When MnY2Si2 (space group C2/m, No. 12) is calculated with r²SCAN, the density is 4.75 g/cm³, the energy above competing phases is -9 meV/atom, the cohesive energy is 4.94 eV/atom and the states at Fermi level is 0.14 per eV per atom.
When BeZn3S4 (space group I-42m, No. 121) is calculated with r²SCAN, the net magnetic moment is 0.00 μB/atom.
We ran r²SCAN with spin-orbit coupling on GeAs4Se4 (space group P-3m1) and found that its inversion energy by r2SCAN (negative if inverted) is -0.29 eV.
We ran r²SCAN+rVV10 on PdP2O6 (space group Pmna, No. 53) and found that its net magnetic moment is 0.00 μB/atom.
When GaGd3S6 (space group Cmc21, No. 36) is calculated with derived from displacements and Berry phases for the dielectric response (r²SCAN), the mean frequency of the polar vibrations is 173 cm⁻¹.
We ran r²SCAN+U on V2MnO5 (space group Cmcm, No. 63) and found that its free path beyond which half of the heat is carried at 300 K by the Boltzmann equation in r2SCAN+U is 58.6 nm and its share of the heat-carrying phonons' scattering that is by four-phonon collisions at 300 K by the Boltzmann equation in r2SCAN+U is 6.3 %.
We ran r²SCAN on La4P3Br (space group Cmmm, No. 65) and found that its density is 5.39 g/cm³, its energy above competing phases is 3 meV/atom, its cohesive energy is 5.26 eV/atom and its states at Fermi level is 0.38 per eV per atom.
When TiMnSm2O6 (space group P21/c, No. 14) is calculated with r²SCAN+U with the gap of HSE06, with independent particles, the film's extinction coefficient k at 365 nm is 0.20 and the film's refractive index n at 365 nm is 2.55.
Measurements on BaZrF6 (Cmme) find a volume of 15.02 Å³/atom (293 K, diffraction). When BaZrF6 (space group Cmme) is calculated with r²SCAN+rVV10, the volume is 14.6 Å³/atom.
When La10Sn4O3 (space group I4/mmm) is calculated with the Boltzmann equation for a metal (r²SCAN, scaled by Ziman's formula, with PBEsol's spin-orbit correction), the phonon-limited resistivity at 77 K by Ziman's formula in r2SCAN, with any correction for spin-orbit coupling is 17.66 μΩ cm.
When CaRh5As2 (space group Immm) is calculated with r²SCAN, the volume is 16.3 Å³/atom.
We ran Boltzmann equation in the hybrid HSE06 on kesterite Ag2ZnGeS4 (space group I-4) (temperature: 300) and found that its mean lattice thermal conductivity at 300 K by the Boltzmann equation in HSE06 is 1.10 W/(m K), its lattice thermal conductivity in its worst direction at 300 K by the Boltzmann equation in HSE06 is 0.99 W/(m K), its ratio of the best direction's lattice thermal conductivity to the worst's at 300 K by the Boltzmann equation in HSE06 is 1.16, its mean width of the phonons, as a share of their frequency, at 300 K by the Boltzmann equation in HSE06 is 3.98 % and its share of the lattice thermal conductivity that is tunnelling between modes at 300 K by the Boltzmann equation in HSE06 is 10.39 %.